Computed values

LuAg2 (I4/mmm, #139); revPBE+D3; a: 3.589 Å; lattice parameter c: 9.052 Å; vs expt.: a = 3.628, c = 9.113 Å (MoSi2 type)
orthorhombic gadolinium manganite; r2SCAN+D3; net magnetic moment μ: 0.60 μB/atom
spinel-type mercuric potassium cyanide; rev-vdW-DF2; formation energy from the elements: 0.02 eV per atom; vs expt.: formation enthalpy -32.2 kJ/mol
KYbSiS4 (P2_1, #4); DFT (LDA); formation energy from the elements: -1.32 eV per atom
BeBr2 (beryllium bromide) (Ibam, #72); HSEsol; formation energy from the elements: -1.15 eV per atom; vs expt.: formation enthalpy -369.9 kJ/mol (298 K)
MnBr2 (manganese dibromide) (P-3m1, #164); PBE+U; a: 3.944 Å; lattice parameter c: 7.244 Å; vs expt.: a = 3.868 Å (CdI2 type)
BaCuSeF (P4/nmm, #129); SCAN; formation energy from the elements: -2.24 eV per atom
NZP-type RbTi2(PO4)3; BLYP; bulk modulus K: 112 GPa; vs expt.: bulk modulus 104 GPa (R-3c, single crystal, high-pressure single-crystal XRD)
Lu5In3 (P6_3/mcm, #193); rev-vdW-DF2; mean atomic volume: 26.5 Å³/atom
CuFeSe2 (copper iron selenide) (P-42m, #111); PBE0; calculated Eg: 2.21 eV
alpha-beryllium chloride (Ibam, #72); r2SCAN0; calculated min. direct gap: 9.32 eV
scheelite-type SrMoO4 (I41/a), on the r2SCAN structure; an optimally tuned hybrid with spin-orbit coupling; calculated min. direct gap: 6.11 eV
TiOBr (titanium oxybromide) (Pmmn, #59); r2SCAN0 (remark: in its own antiferromagnetic order); net magnetic moment μ: 0.00 μB/atom
Ag2PdO2 (Immm, #71); r2SCAN0; calculated min. direct gap: 3.27 eV
blue bronze K3Mo10O30; DFT-HSE06; a: 18.928 Å; lattice parameter b: 7.502 Å; lattice parameter c: 10.184 Å; unit cell parameter beta: 120.15 °
K2Mn(SO4)2·2H2O (P-1, #2); r2SCANh; mean atomic volume: 11.8 Å³/atom; vs expt.: volume 11.94 Å³/atom (diffraction)
NaGe3P3 (Pmc2_1, #26); DFT (LDA); formation energy from the elements: -0.17 eV per atom
rhombohedral bismuth (R-3m, #166); HSEsol; Debye temp.: 144 K; vs expt.: Debye temperature 120.4 K (rhombohedral, calorimetric, low-temperature limit (0 K))
Be4Si2O7(OH)2 (Cmc2_1, #36); AM05, Reuss's bound, as under hydrostatic pressure; bulk modulus K: 63 GPa; vs expt.: bulk modulus 72 GPa (bertrandite, high-pressure X-ray diffraction)
hexagonal close-packed zinc; BLYP (remark: it relaxed far from the starting structure); a: 2.636 Å; lattice parameter c: 5.999 Å; vs expt.: a = 2.66, c = 4.93 Å
B1 potassium bromide; PBE+D3 (remark: without LO-TO splitting); highest phonon wavenumber at q = 0 (without LO–TO splitting): 117 cm-1; vs expt.: KBr (Fm-3m): highest zone-centre phonon 115 cm⁻¹ (film, far-infrared transmission)
Pt2B (P63/mmc); revTPSS; a: 2.891 Å; lattice parameter c: 10.367 Å
EuSe2 (europium diselenide) (I4/mcm, #140); rev-vdW-DF2; a: 6.333 Å; lattice parameter c: 7.581 Å; vs expt.: a = 6.396, c = 7.859 Å (tetragonal, single crystal, 273 K, single-crystal X-ray diffraction)
demicheleite-(I) (BiSI) (Pnma), on the r2SCAN+rVV10 structure; G₀W₀@r2SCAN, plus r2SCAN's shift by spin-orbit coupling; calculated Eg: 1.91 eV; vs expt.: band gap 1.59 eV